{"formula": "PaAu2K2Te4", "sg": "C2/m, #12", "xc": "r2SCAN+rVV10", "mean atomic volume [Å³/atom]": 32}
{"formula": "PuCsF5", "sg": "C2/c, #15", "xc": "r2SCAN meta-GGA", "mean atomic volume [Å³/atom]": 27}
{"formula": "Rh2Ba2Si", "sg": "C2/c, #15", "xc": "r2SCAN meta-GGA", "mean atomic volume [Å³/atom]": 25}
{"formula": "Dy5C2Br9", "sg": "P2_1/c, #14", "expt.": "volume = 28.27 Å³/atom (293 K, diffraction)", "xc": "r2SCAN+rVV10", "mean atomic volume [Å³/atom]": 28}
{"formula": "FeSrOS", "sg": "P2_1/m, #11", "xc": "r2SCAN meta-GGA", "mean atomic volume [Å³/atom]": 18}
{"formula": "Bi2Ti3", "sg": "R-3m, #166", "xc": "r2SCAN meta-GGA", "mean atomic volume [Å³/atom]": 22}
{"formula": "C4H6F4O2", "sg": "P2_1/c, #14", "expt.": "volume = 9.04 Å³/atom (200 K, diffraction)", "xc": "r2SCAN+rVV10", "mean atomic volume [Å³/atom]": 8}
{"formula": "K2ZrBr4Cl2", "sg": "C2/m", "xc": "r2SCAN+rVV10", "mean atomic volume [Å³/atom]": 30}
{"formula": "SnAlAg2S4", "sg": "I-4, #82", "xc": "r2SCAN meta-GGA", "mean atomic volume [Å³/atom]": 24}
{"formula": "SrAuSi2", "sg": "P21/m", "xc": "r2SCAN meta-GGA", "mean atomic volume [Å³/atom]": 21}
{"formula": "Mg3Cu13", "sg": "P4mm", "xc": "r2SCAN meta-GGA", "mean atomic volume [Å³/atom]": 13}
{"formula": "AgLa2GeSe5", "sg": "Cmc2_1, #36", "xc": "r2SCAN+rVV10", "mean atomic volume [Å³/atom]": 25}
{"formula": "Ti7Mn2", "sg": "C2/m", "xc": "r2SCAN meta-GGA", "mean atomic volume [Å³/atom]": 15}
{"formula": "InAg2CsBr6", "sg": "R3, #146", "xc": "r2SCAN+rVV10", "mean atomic volume [Å³/atom]": 31}
{"formula": "UCuPb2Se5", "sg": "Cmc2_1, #36", "xc": "r2SCAN+rVV10", "mean atomic volume [Å³/atom]": 26}
{"formula": "PtRh5Mn6", "sg": "Cmmm, #65", "xc": "r2SCAN meta-GGA", "mean atomic volume [Å³/atom]": 14}
{"formula": "BiSn5Mg6", "sg": "Immm, #71", "xc": "r2SCAN meta-GGA", "mean atomic volume [Å³/atom]": 24}
{"formula": "Ag2YTmSe4", "sg": "Cmm2, #35", "xc": "r2SCAN meta-GGA", "mean atomic volume [Å³/atom]": 24}
{"formula": "Nb3TaCa3N8", "sg": "R-3m, #166", "xc": "r2SCAN meta-GGA", "mean atomic volume [Å³/atom]": 13}
{"formula": "PdGe2", "sg": "Fm-3m, #225", "xc": "r2SCAN meta-GGA", "mean atomic volume [Å³/atom]": 18}
{"formula": "Hf2V3P2", "sg": "C2/m", "xc": "r2SCAN meta-GGA", "mean atomic volume [Å³/atom]": 15}
{"formula": "UCdSr2O6", "sg": "P2_1/c, #14", "xc": "r2SCAN meta-GGA", "mean atomic volume [Å³/atom]": 15}
{"formula": "GdTlS2", "sg": "P6_3/mmc, #194", "xc": "r2SCAN+rVV10", "mean atomic volume [Å³/atom]": 26}
{"formula": "PbCs6Br8", "sg": "R-3, #148", "xc": "r2SCAN+rVV10", "mean atomic volume [Å³/atom]": 43}
{"formula": "Al2Fe6C", "sg": "P4/mmm, #123", "xc": "r2SCAN meta-GGA", "mean atomic volume [Å³/atom]": 12}
{"formula": "Au4CuNi", "sg": "C2/m, #12", "xc": "r2SCAN meta-GGA", "mean atomic volume [Å³/atom]": 16}
{"formula": "CaNpZrO6", "sg": "P-31c", "xc": "r2SCAN+U", "mean atomic volume [Å³/atom]": 14}
{"formula": "Co6MgAs3P", "sg": "Amm2, #38", "xc": "r2SCAN meta-GGA", "mean atomic volume [Å³/atom]": 12}
{"formula": "GaRuCo2Sc4", "sg": "R-3m, #166", "xc": "r2SCAN meta-GGA", "mean atomic volume [Å³/atom]": 17}
{"formula": "Bi2Ca6P", "sg": "P2_1/c, #14", "xc": "r2SCAN+rVV10", "mean atomic volume [Å³/atom]": 33}
{"formula": "Pd14NbTi", "sg": "P4/mmm, #123", "xc": "r2SCAN meta-GGA", "mean atomic volume [Å³/atom]": 15}
{"formula": "CeBa2O4", "sg": "I4/mmm, #139", "xc": "r2SCAN meta-GGA", "mean atomic volume [Å³/atom]": 19}